{"compound": "NbVAl", "space_group": "Imma", "method": "DFT-r2SCAN", "volume [A^3/atom]": 15.6}
{"compound": "rhombohedral Cs3Ag3As2", "space_group": "R-3m", "method": "r2SCAN+D3(BJ)-ATM+SOC", "volume [A^3/atom]": 32.5}
{"compound": "rhombohedral SbP3", "space_group": "R3", "method": "DFT-r2SCAN", "volume [A^3/atom]": 23.0}
{"compound": "ZnInGaS4", "space_group": "I-4", "method": "PET-OMAD-S (machine-learned potential)", "volume [A^3/atom]": 21.8}
{"compound": "InGa5Al2As8", "space_group": "R3m", "method": "DFT-r2SCAN", "volume [A^3/atom]": 23.5}
{"compound": "SrNiCl6", "space_group": "R-3m", "method": "r2SCANh", "volume [A^3/atom]": 24.6}
{"compound": "tetragonal Pb4SnS3Se2", "space_group": "I4mm", "method": "PET-OMAD-S (machine-learned potential)", "volume [A^3/atom]": 26.4}
{"compound": "monoclinic TiWS2Se2", "space_group": "Cm", "method": "rVV10", "volume [A^3/atom]": 20.4}
{"compound": "cubic NaAg3HfS4", "space_group": "P-43m", "method": "DFT-PBEsol", "volume [A^3/atom]": 24.3}
{"compound": "Fr2NaGaCl5F", "space_group": "I4mm", "method": "DFT-PBEsol", "volume [A^3/atom]": 26.1}
{"compound": "triclinic Cs2Ag2HfSe3S", "space_group": "P1", "method": "PET-OMAD-S (machine-learned potential)", "volume [A^3/atom]": 29.8}
{"compound": "rhombohedral SnSi6C7", "space_group": "R3m", "method": "DFT-PBEsol", "volume [A^3/atom]": 11.1}
{"compound": "Cu2ZnSnSe3Te", "space_group": "Cm", "system": "+2.4% biaxial strain in the (001) plane", "method": "PET-MAD-S 1.6 (machine-learned potential)", "volume [A^3/atom]": 24.9}
{"compound": "hexagonal Li5Pt", "space_group": "P-62m", "method": "HISS+SOC", "volume [A^3/atom]": 15.4}
{"compound": "corundum-type In2O3", "space_group": "R-3c", "method": "MACE-MPA-0 (machine-learned potential)", "volume [A^3/atom]": 13.2, "experiment": "volume 12.61 Å³/atom (diffraction)"}
{"compound": "orthorhombic Ta3W", "space_group": "Immm", "method": "DFT-PBEsol", "volume [A^3/atom]": 17.1}